Calculated properties

r2SCAN+rVV10 gives LiMg4InO6 (space group Cmmm) a V/N of 9.7 Å³/atom.
DFT-HSE06 gives AgGaSi3H2Cl3 (space group #2) (remark: or more) a HSE06 hole effective mass along the heaviest direction of 50 mₑ.
DFT-r2SCAN predicts that Sr3YAlNb4SiO14 (space group #4) has a theoretical E_gap of 1.82 eV.
DFT-r2SCAN gives Ag4ScSn3Te8 (space group R-3m) a bulk modulus of 51 GPa.
DFT-r2SCAN gives the (110) surface plane of Ta2Co5Rh (space group #123) a surface energy of 2.71 J/m^2.
r2SCAN+rVV10 predicts that CsZr12Ge12Sb8Te4 (space group #69) has a net magnetic moment μ of 0.00 μB/atom.
learned potential, on a structure that it relaxed and DFT didn't gives the (11-216) surface of SrO (space group P63/mmc) a C adsorption energy from a machine-learned potential (geometry optimized with that potential, not DFT) of 4.44 eV.
r2SCAN+U gives Ni9MnO10 (space group #12) a shear modulus of 103 GPa and an elastic modulus of 264 GPa.
DFT-HSE06 predicts that SnGeO2F4 (space group #2) has a theoretical minimum vertical gap between the valence and conduction bands of 4.21 eV and a theoretical E_g^SOC of 4.04 eV.
r2SCAN+rVV10 gives NaLi5LaSb3 (space group #160) a V/N of 21.6 Å³/atom.
DFT-r2SCAN predicts that the (111) surface plane of HfTa2C3 (space group #129) has a surface energy of 2.01 J/m^2.
r2SCAN+rVV10 predicts that Cd2Ga3As3Se2 (space group #44) has a V/N of 24.6 Å³/atom.
r2SCAN+rVV10 gives Ba5Zn3O (space group #123) a formation enthalpy of -0.69 eV per atom.
DFT-r2SCAN gives CaCu2Si2 (space group #139) a V/N of 16.1 Å³/atom. As measured, it has a volume of 16.32 Å³/atom (diffraction).
DFT-r2SCAN gives the (22-1) surface of Ni2PtSi6 (space group C2/c) (no spin) an electron work function of 4.83 eV.
DFT-r2SCAN gives Hf3Tl2B4 (space group P-6m2) a shear modulus of 77 GPa and an elastic modulus of 196 GPa.
r2SCAN+rVV10 predicts that Cu11Mg2BeInSn5Te20 (space group #1) has a shear modulus of 22 GPa and an elastic modulus of 59 GPa.
r2SCAN+rVV10 gives the (10-1) surface of Sc3RuBr4 (space group P21/m) a surface energy of 0.15 J/m^2.
DFT-r2SCAN predicts that VMnCo2 (space group Fm-3m) has a shear modulus of 107 GPa and an elastic modulus of 270 GPa.
DFT-HSE06 predicts that CuAlMo2O8 (space group #2) has a theoretical E_gap of 3.83 eV.
r2SCAN+rVV10 predicts that Ba2CdO3 (space group #44) has a formation enthalpy of -2.30 eV per atom.
DFT-r2SCAN predicts that Sc2ZrMoN4 (space group #59) has a V/N of 11.0 Å³/atom.
DFT-r2SCAN predicts that the (131) surface plane of Sc2TiN3 (space group #12) has a surface energy of 1.39 J/m^2.
DFT-r2SCAN predicts that the (112) surface plane of Ba5Sn3O (space group #140) (remark: on (112), N next to Ba, H to O) has an adsorption energy ΔE_ads of NH3 dissociated into neighboring fragments, calculated with r2SCAN of -0.42 eV.
r2SCAN+rVV10 predicts that CsCl-type thallous bromide has a V/N of 30.7 Å³/atom. Experiment gives TlBr (Pm-3m) a volume of 31.52 Å³/atom (diffraction).
DFT-r2SCAN predicts that SrLaAlTiO6 (space group #216) has an electronic part of the relative permittivity at the r²SCAN level of 4.78.
DFT-r2SCAN predicts that NaLuO2 (space group #166) has a V/N of 13.1 Å³/atom.
DFT-r2SCAN predicts that the (121) surface of BaNi2P4 (space group Immm) (no spin) has an electron work function of 3.87 eV.
r2SCAN+rVV10 gives SnNbS2 (space group #14) a ρ of 5.47 g/cm³, an energy relative to competing phases of 73 meV atom⁻¹, an atomization energy per atom of 5.04 eV per atom and a DOS(E_F) of 0.50 per eV per atom. As measured, SnNbS2 (P63/mmc) has a density of 5.51 g/cm³ (X-ray density, X-ray powder diffraction).
DFT-r2SCAN gives CsSc3RuRhSn (space group I4/mmm) a shear modulus of 23 GPa and an elastic modulus of 57 GPa.
DFT-r2SCAN gives YZn12 (space group #139) a formation enthalpy of -0.21 eV per atom.
DFT-r2SCAN predicts that K2BaAu4 (space group #166) has a formation enthalpy of -0.52 eV per atom.